crystal; space group; case; method; remark; result; measured
Co5CuGe3; P63/mcm, hexagonal; -; WC; -; "density of states within about 0.4 eV of the Fermi energy 0.844 states/eV per atom; spin polarisation of the electronic states near the Fermi level -15.25 %; highest spin moment of any atom 0.585 Bohr magnetons"; -
Cu2CaO3; Pmmn, orthorhombic; -; r²SCAN+D3(BJ)-ATM; -; density of states within about 0.4 eV of the Fermi energy 0.277 states/eV per atom; -
AlCo2Si2; P-3m1, trigonal; -1% biaxial strain in the (0001) plane; DFT (PBEsol); -; "density of states within about 0.2 eV of the Fermi energy 0.281 states/eV per atom; strain energy per atom 2.930 meV/atom; mean biaxial stress (tension positive) -3.901 GPa"; -
MnNb2Zr; P4/mmm, tetragonal; +4.5% uniaxial strain along [110], other dimensions held; SevenNet-l3i5 (machine-learned potential); -; "strain energy per atom 18.68 meV/atom; σ_uniaxial (tensile > 0) 7.252 GPa"; -
Zn2Sc2O5; P-3m1, trigonal; -; rev-vdW-DF2; doubtful; orientationally averaged effective hole mass (harmonic average) 1.297 m_0; -
Bi5SbS4Te5; P3m1, trigonal; -1% biaxial strain in the (0001) plane; HSE06+D3; -; out-of-plane strain normal to (0001) 1.065 %; -
ZnN2O6; Pa-3, cubic; -2.4% uniaxial strain along [110]; r²SCAN+D3(BJ); -; orientationally averaged effective hole mass (harmonic average) 3.427 m_0; -
AgAlTe2 (silver aluminum ditelluride); Amm2, orthorhombic; -; SOGGA; doubtful: it includes the strain energy of another functional's geometry; heat of formation -0.1 eV per atom; -
Ga2Y2Ge2N; I4/mmm, tetragonal; -; DFT (r2SCAN); -; calculated band-gap energy 0.0 eV; -
Ga4Cu2VZr; P4mm, tetragonal; +1.5% uniaxial strain along [100]; PET-OMat-S (machine-learned potential); -; volume per atom 16 Å³ per atom; -
AlB2-type niobium diboride; P6/mmm, hexagonal; -; hybrid DFT (HSE06); -; volume per atom 9 Å³ per atom; -
Al4Ga2AuLa; P4/mmm, tetragonal; -; DFT (r2SCAN); -; heat of formation -0.5 eV per atom; -
Sn3O4 (tritin tetraoxide); P21/c, monoclinic; -0.75% uniaxial strain along [001]; rev-vdW-DF2; -; "orientationally averaged effective hole mass (harmonic average) 2.943 m_0; strain energy per atom 0.246 meV/atom; σ_uniaxial (tensile > 0) -0.558 GPa"; -
PbIr3B; R-3m, rhombohedral; -; BEEF-vdW; -; calculated band-gap energy 0.0 eV; -
Al2Tl2Se3S; Pm, monoclinic; -; DFT (PBEsol); -; me* 0.40 m_0; -
AsTe; Cmcm; -; rev-vdW-DF2; -; calculated band-gap energy 0.0 eV; -
C18H10F3NO6S4; P-1, triclinic; at 2 GPa; HSE06+D3(BJ); doubtful: the cell isn't fully relaxed; me* 6.47 m_0; -
C3H9Br2IS; C2/c, monoclinic; -; DFT (r2SCAN); -; volume per atom 15 Å³ per atom; volume = 15.46 Å³/atom (293 K, diffraction)
Fe3Pt2Ni3; R3m; -; PBEsol+DMFT; -; calculated band-gap energy 0.0 eV; -
Ga2CuAg2; I4mm, tetragonal; -; DFT (PBEsol); without LO-TO splitting; ω_max(Γ) 201 1/cm; -
Ga4AuAgLa2; Amm2, orthorhombic; -; PET-OMat-S (machine-learned potential); -; volume per atom 22 Å³ per atom; -
Sn4VTe10; P-3m1, trigonal; -2% uniaxial strain along [11-20]; HISS; -; calculated band-gap energy 0.0 eV; -
Pd2ZrBaSb2; P-3m1, trigonal; -1.5% biaxial strain in the (0001) plane; SCAN; -; density of states within about 0.2 eV of the Fermi energy 0.456 states/eV per atom; -
C8H6N2S6; P21/c, monoclinic; at 1 GPa; DSH; -; calculated direct gap Eg,dir 1.677 eV; -
YbFCl; P4/nmm, tetragonal; at 3 GPa; MACE-MPA-0 (machine-learned potential); -; volume per atom 16 Å³ per atom; -
Ni2Sr2As2N; C2/m, monoclinic; -1% uniaxial strain along [001]; r²SCAN+rVV10; -; density of states within about 0.2 eV of the Fermi energy 0.565 states/eV per atom; -
SrAg2Hg6; Immm; -; DFT (PBEsol); -; density of states within about 0.2 eV of the Fermi energy 0.345 states/eV per atom; -
Ni3AgSn2Sb; Cm; -3% biaxial strain in the (100) plane; r²SCAN+rVV10; -; calculated band-gap energy 0.0 eV; -
MgHf5; P-62m; -; hybrid DFT (HSE06); doubtful: it includes the strain energy of another functional's geometry; heat of formation 0.1 eV per atom; -
Sc2Rh4ZnAl; R-3m; -; PET-OMat-S (machine-learned potential); -; heat of formation -0.9 eV per atom; -
ZnNa2Br4; Cmmm, orthorhombic; -; DFT (PBEsol); without LO-TO splitting; ω_max(Γ) 215 1/cm; -
Sn6PdCu; R-3, rhombohedral; -; SevenNet-l3i5 (machine-learned potential); -; bulk modulus 52 GPa; -